First-principles data

Within PET-OMAD-S (machine-learned potential), ScHgInC$_2$ (P$\bar{4}$m2) is found to have a min. optical phonon freq. at Γ (imag. as negative) of -67.15 cm-1.
Fe$_3$Pt$_2$Ni$_3$ (P4mm) ([110] axis strained uniaxially by -3%) was studied in DFT (PBEsol), where its N(E) within ~0.2 eV of E$_F$ equals 0.889 states/eV per atom, its spin polarization near E$_F$ equals -39.73 %, its maximum site-projected spin moment equals 2.801 μ_B, its strain energy equals 11.45 meV atom⁻¹ and its longitudinal stress in uniaxial tension (+) or compression (−) equals -10.27 GPa.
Hf$_2$ZrMoN$_4$ (P3m1) was studied in PET-OMAD-S (machine-learned potential), where its enthalpy of formation equals -1.28 eV atom⁻¹.
Within r2SCAN meta-GGA, Cu$_2$CrMnO$_4$ (C2/c) is found to have a maximum site-projected spin moment of 4.360 μ_B.
Within LAK, Sn$_4$PbGe$_3$ (Pm) is found to have a computed bandgap of 0.00 eV.
MnPS3 (C2/m) was studied in DFT-LDA, where its maximum site-projected spin moment equals 4.045 μ_B. As measured, it has an ordered moment of 4.43 μB (for Mn, by neutron diffraction).
Within r2SCAN meta-GGA, TaNb2VC2 (Cm) is found to have a distance from tantalum to the closest atom in its first coordination shell of 2.147 Å and a distance from tantalum to the furthest atom in its first coordination sphere of 2.168 Å.
Within PET-MAD-S 1.6 (machine-learned potential), Ti$_3$MoSi$_4$ (Pm) ([010] axis strained uniaxially by +3%) is found to have an atomic volume of 14.6 Å³/atom.